hexagonal Ca1 Pd1 Te1 (P-6m2), constrained to the SrPdTe lattice | DFT (PBEsol) | resistivity from phonons at 300 K (in the basal plane): 104.7 μΩ cm | resistivity from phonons at 300 K (along c): 113.0 μΩ cm | electron-phonon coupling constant λ: 0.428 | electrons' mean free path at 300 K: 5.115 nm
tetragonal Cs2 Li2 Se1 Te1 (P4mm) | DFT (PBEsol) | formation energy: -1.1 eV per atom
orthorhombic Hg1 Mg2 Se2 Te2 Zn1 (Pmm2) | r2SCAN+D3(BJ) | hole mass (harmonic mean over directions): 0.344 m_e
trigonal Ag2 Ca1 Te2 (P-3m1) | DFT (PBEsol) (remark: without LO-TO splitting) | highest zone-center phonon: 175 cm⁻¹
rhombohedral Ba3 Bi2 (R-3) | mBEEF (remark: doubtful: it includes the strain energy of another functional's geometry) | formation energy: -1.1 eV per atom
monoclinic As4 Ba3 In2 (C2/c) | r2SCAN+D4 | calculated band gap: 1.2 eV
hexagonal La2 P2 Pd1 Pt1 (P-6m2), (0001) plane strained biaxially by +2% | DFT (LDA) | density of states within about 0.2 eV of the Fermi level: 0.300 states/eV per atom | energy relative to the unstrained cell: 11.16 meV/atom | mean in-plane stress, positive in tension: 4.740 GPa
Cs3Au2I (P4/mmm) | vdW-DF3-opt1 | formation energy: -0.8 eV per atom
monoclinic Ag1 Mg1 O6 Se2 (C2/m) | SevenNet-l3i5 (machine-learned potential) | lowest optical phonon at the zone centre (negative if imaginary): 78.02 cm⁻¹
Ru7Al (P-6m2) | PET-OMAD-S (machine-learned potential) | formation energy: -0.1 eV per atom
1T-niobium ditelluride, under 2 GPa pressure | rVV10 (remark: without LO-TO splitting) | highest zone-center phonon: 248 cm⁻¹; vs experiment: NbTe2 (monoclinic distorted 1T, C2/m) at ambient pressure: highest zone-centre phonon 254.1 cm⁻¹ (Raman spectroscopy)
rhombohedral B1 In4 Sb5 (R3m) | rMS-RPBEl (remark: doubtful: it includes the strain energy of another functional's geometry) | formation energy: 0.2 eV per atom
hexagonal Ca1 Cu1 Ni1 Si1 (P63mc) | PET-OMat-S (machine-learned potential) | volume: 17 Å³ per atom
MgAl2HfO6 (R3) | MACE-MPA-0 (machine-learned potential) | shear modulus (Hill average): 93.02 GPa | Young's modulus (Hill average): 235.6 GPa | elastic constant C11: 337.1 GPa | elastic constant C12: 139.7 GPa | elastic constant C13: 82.04 GPa | elastic constant C33: 259.0 GPa
rhombohedral Ge1 Se3 Zn1 (R-3) | optB86b-vdW (remark: doubtful: it includes the strain energy of another functional's geometry) | formation energy: -0.3 eV per atom
RbNaH2 (Amm2) | DFT (PBEsol) | mean electronic relative permittivity: 3.166 | long-wavelength refractive index (mean over directions): 1.779
tetragonal H4 K1 N1 S4 W1 (I-4) | rVV10 | lowest optical phonon at the zone centre (negative if imaginary): 42.63 cm⁻¹
tetragonal Ir2 V1 Zn1 (P4/mmm) | DFT (PBEsol) | lowest optical phonon at the zone centre (negative if imaginary): 88.30 cm⁻¹
cubic Be1 Li1 P1 (F-43m) | PET-OMAD-S (machine-learned potential) | shear modulus (Hill average): 68.59 GPa | Young's modulus (Hill average): 162.7 GPa | elastic constant C11: 181.7 GPa | elastic constant C12: 38.56 GPa | elastic constant C44: 66.66 GPa | Poisson's ratio (Hill average): 0.186
orthorhombic C1 Ge5 (Imm2) | DFT (LDA) | formation energy: 0.3 eV per atom
orthorhombic Ni1 Ru1 Ta1 W1 (Pmmm) | HISS | volume: 14 Å³ per atom
monoclinic Br6 Rb1 V1 (C2/m) | DFT (r2SCAN) | mean distance from the Rb site to its 10 nearest neighbours: 3.675 Å
monoclinic Ba2 Br2 O2 Zn1 (C2/m) | r2SCAN+D4 (remark: doubtful: it includes the strain energy of another functional's geometry) | formation energy: -2.5 eV per atom
MgCdCu2 (Fm-3m) | HISS+SOC | density of states within about 0.2 eV of the Fermi level: 0.223 states/eV per atom | mean Fermi velocity: 15.38 10⁵ m/s
CsIrS2 (P-3m1) | AK13 | mean electronic relative permittivity: 7.248 | long-wavelength refractive index (mean over directions): 2.692
orthorhombic Mg5 Pd3 Y1 Zn3 (Imm2) | SOGGA | volume: 17 Å³ per atom
Y2PtN2 (I4/mmm) | DFT (r2SCAN) | formation energy: -1.6 eV per atom
hexagonal Li1 Rb1 Te1 (P-6m2) | AM05 | calculated smallest direct gap: 2.074 eV
orthorhombic Cu1 Mg1 O2 (Cmme) | SevenNet-0 (machine-learned potential) | volume: 10 Å³ per atom
monoclinic hafnium trisulfide (P21/m), +3% uniaxial deformation along [100] | DFT (LDA) (remark: without LO-TO splitting) | highest zone-center phonon: 506 cm⁻¹; vs experiment: unstrained HfS3 (P21/m): highest zone-centre phonon 524 cm⁻¹ (298 K, Ag mode, Raman)
tetragonal Ag1 Hf1 Pd1 Pt1 (I-4m2) | DFT (PBEsol) | formation energy: -0.7 eV per atom
tetragonal In1 Sn3 (I4/mmm) | rev-vdW-DF2 | volume: 27 Å³ per atom